Computed values

According to DFT-LDA, hexagonal SnTi₃ (at a pressure of 12 GPa) has a volume per atom of 15.6 Å³/atom.
According to PET-OMat-S (machine-learned potential), GeHfSi₇Ti₇ in Pm (at a pressure of 3 GPa) has a volume per atom of 15.1 Å³/atom.
At the GGA-PBEsol level, AsGaInP in P4̄m2 ((110)-plane biaxial strain: -1.2%) shows a volume per atom of 23.7 Å³/atom.
According to GGA-PBE, MoAs in P63/mmc has a volume per atom of 16.3 Å³/atom.
According to PET-MAD-S 1.6 (machine-learned potential), CPTiW in R3m ((101̄0)-plane biaxial strain: +3.6%) has a volume per atom of 13.2 Å³/atom.
At the GGA-PBEsol level, CsTiBr₃ (cesium titanium bromide) in P6₃/mmc ((0001)-plane biaxial strain: +2%) shows a volume per atom of 30.9 Å³/atom. In experiments on unstrained CsTiBr3 (P63/mmc), the volume is 32.27 Å³/atom (diffraction).
According to optB88-vdW, the Ta-Ga compound TaGa in P4/mmm has a volume per atom of 16.7 Å³/atom.
At the SevenNet-0 (machine-learned potential) level, CoCuSbP in P3m1 (+1% biaxial strain in the (11-20) plane) shows a volume per atom of 15.8 Å³/atom.
At the GGA-PBEsol level, GaFeO3 in R-3 shows a volume per atom of 9.9 Å³/atom.
According to PET-OMAD-S (machine-learned potential), Na₂PtH₄ (sodium platinum hydride) in I4/mmm ((100)-plane biaxial strain: +3%) has a volume per atom of 13.4 Å³/atom. Experimentally, unstrained Na2PtH4 (I4/mmm) has a volume of 13.49 Å³/atom (diffraction).
According to GGA-PBEsol, HfZrTi₂Se₈ (hafnium zirconium titanium selenide) in Pmm2 ((001)-plane biaxial strain: -1%) has a volume per atom of 23.1 Å³/atom.
At the GGA-PBE level, Cd₄Hg₂STe₅ in P3m1 shows a volume per atom of 34.8 Å³/atom.
According to GGA-PBE, Ti₃WSi₈ (titanium tungsten silicide) in Cm has a volume per atom of 14.3 Å³/atom.
At the PW91 level, As₃Ga₄P in P3m1 (at a pressure of 3 GPa) shows a volume per atom of 22.3 Å³/atom.
According to AM05, Pb₇S₄Se₃ in R3̄m (14% unlike-species pairs, R3̄m ordering) has a volume per atom of 27.0 Å³/atom.
According to rSCAN, hexagonal B₂Nb (at a pressure of 2.5 GPa) has a volume per atom of 9.1 Å³/atom.